DFT results

We ran HSE on Sc₅Ge₃ (space group #193) and found that its lattice constant a is 7.928 Å and its lattice constant c is 5.900 Å. Experimentally, Sc5Ge3 (P63/mcm) has a = 7.94, c = 5.88 Å (hexagonal).
We ran r2SCAN0 on KVO₃ (potassium vanadium trioxide) (space group #57) and found that its calculated least direct gap is 5.88 eV. Measurements on KVO3 (Pbcm) find a band gap of 3.1 eV (powder, 295 K, diffuse reflectance).
We ran r²SCAN on monoclinic copper germanium sulphide and found that its lattice constant a is 6.431 Å, its lattice constant b is 11.227 Å, its lattice constant c is 6.453 Å and its cell angle β is 109.00 degrees. When it is measured, a = 6.439, b = 11.307, c = 6.42 Å (polycrystal, powder XRD, on the paper's own axes).
When Heusler Ni₂HfAl (space group #225) is calculated with rVV10, the spin moment of Ni is 0.00 μB.
When Na₃MoO₄Cl (space group #129) is calculated with revPBE+D3 (remark: D3 may have made this false), the volume is 17 Å³/atom. Measurements on Na3MoO4Cl (P4/nmm) find a volume of 16.66 Å³/atom (296 K, diffraction).
We ran r2SCAN+D3 on alpha-calcium tetraborate and found that its calculated least direct gap is 6.46 eV.
We ran optB88-vdW on L12 Cu₃Au (space group #221) and found that its bulk modulus is 141 GPa. Measurements on Cu3Au (Pm-3m) find a bulk modulus of 152 GPa.
We ran vdW-DF-cx on MgAgAs-type ErPdSb and found that its bulk modulus is 103 GPa.
We ran BLYP on euclase (BeAlSiO₄(OH)) and found that its static dielectric constant is 7. In the lab, it shows a static permittivity of 6.64 (a mean over directions, by parallel-plate capacitance, on a single crystal).
We ran PBE+U on monoclinic magnesium wolframate and found that its calculated least direct gap is 3.71 eV. When it is measured, the band gap is 4.06 eV (wolframite, direct, optical absorption).
When Ta4AlC3 (space group P63/mmc) is calculated with HSEsol, the volume is 12 Å³/atom. In experiments on it, the volume is 12.64 Å³/atom (293 K, diffraction).
We ran r2SCAN0 on perovskite praseodymium scandium oxide (remark: of the electrons alone, at long wavelengths) and found that its refractive index is 2.02 and its birefringence is 0.0422. As measured, PrScO3 (Pnma) has a refractive index of 2.2 (film, ellipsometry at 400 nm).